Simulation summary

1. SnCuCa (No. 216): r2SCAN meta-GGA shear modulus 17 GPa, Young's modulus 47 GPa
2. AlAgCs2Cl6 (No. 225): r2SCAN meta-GGA density 3.80 g/cm³, energy above competing phases 30 meV/atom, cohesive energy 3.36 eV/atom
3. In4HgTe3 (No. 12): r2SCAN+rVV10 volume 34.0 Å³/atom
4. PtSr4O6 (No. 167): BSE on r2SCAN linear dichroism of the O K edge 0.267 Mb, depth of the O K edge's first peak under the conduction band by the Bethe-Salpeter equation 2.4 eV
5. Sc2CdS4 thiospinel: r2SCAN meta-GGA density 3.52 g/cm³, energy above competing phases -22 meV/atom, cohesive energy 4.80 eV/atom
6. Mg(IO3)2·H2O (No. 14): r2SCAN0 (remark: without LO-TO splitting) top optical phonon 3796 cm-1
7. α-Zn2BaAs2 (No. 62): HSE06 hybrid DFT calculated least direct gap 0.82 eV, calculated band gap with spin-orbit coupling 0.75 eV, density 5.93 g/cm³, energy above competing phases -106 meV/atom; vs expt.: Zn2BaAs2 (tetragonal ThCr2Si2-type (beta), I4/mmm): band gap 0.23 eV (ceramic, four-probe dc conductivity)
8. In3Co2La9 (No. 164): r2SCAN meta-GGA density 6.50 g/cm³, energy above competing phases 29 meV/atom, cohesive energy 4.05 eV/atom, states at Fermi level 0.84 per eV per atom
9. AlCoFe14 (No. 65): DFT (PBEsol) mean spin polarisation of a current that phonons alone scatter 58 %, largest spin polarisation along any direction of a current that phonons alone scatter 65 %, size of the mean spin polarisation of a current that phonons alone scatter 58 %, phonon-limited resistivity at 300 K along the best direction 18.96 μΩ cm
10. CdIn2GeN4 (I-42m), wavelength: 850, thickness: 1200, diameter: 5, bias: 3.4, gap: HSE06, bands: hse06, hole mobility: 7: a photodiode's simulation (drift-diffusion from r2SCAN and HSE06, with an input set by hand) (remark: with an input set by hand) photodiode bandwidth 51.28 GHz, quantum efficiency at 850 nm 99 %, bandwidth-efficiency product 50.93 GHz, saturation current density 3099.4 A/cm²
11. Sn3Ti2Si (No. 51): r2SCAN meta-GGA density 6.79 g/cm³, energy above competing phases 249 meV/atom, cohesive energy 4.13 eV/atom, states at Fermi level 0.33 per eV per atom
12. Pb2K2Ge2O7 (No. 147): r2SCAN+rVV10 shear modulus 26 GPa, Young's modulus 66 GPa